DFT results

When TbIrSi2 [Immm] (-3% uniaxial strain along [100]) is calculated with PET-OMat-S (machine-learned potential), the volume per atom is 17.7 Å^3/atom.
We ran LDA on CuAu-I ordered InGaAs2 [P-4m2] and found that its volume per atom is 24.7 Å^3/atom.
When AuBiZr2O6 [P4/mmm] (at 1.5 GPa) is calculated with PBE, the volume per atom is 13.9 Å^3/atom.
We ran PBEsol on Li4SnCO6 [C2] (at 16 GPa) and found that its volume per atom is 8.9 Å^3/atom.
When Cd2Hg5S7 [R3m] is calculated with WC, the volume per atom is 25.7 Å^3/atom.
We ran PET-OMat-S (machine-learned potential) on Ti6AlSiC4 [P-6m2] (+1% biaxial strain in the (0001) plane) and found that its volume per atom is 12.6 Å^3/atom.
We ran r2SCAN on KMgNiO6I [P312] (+1.2% biaxial strain in the (0001) plane) and found that its volume per atom is 15.4 Å^3/atom.
When unstrained BrF3 (Cmc21) is measured, the volume is 16.07 Å³/atom (diffraction). When BrF3 [Cmc21] (+1% biaxial strain in the (001) plane) is calculated with PBE+D3(BJ), the volume per atom is 17.2 Å^3/atom.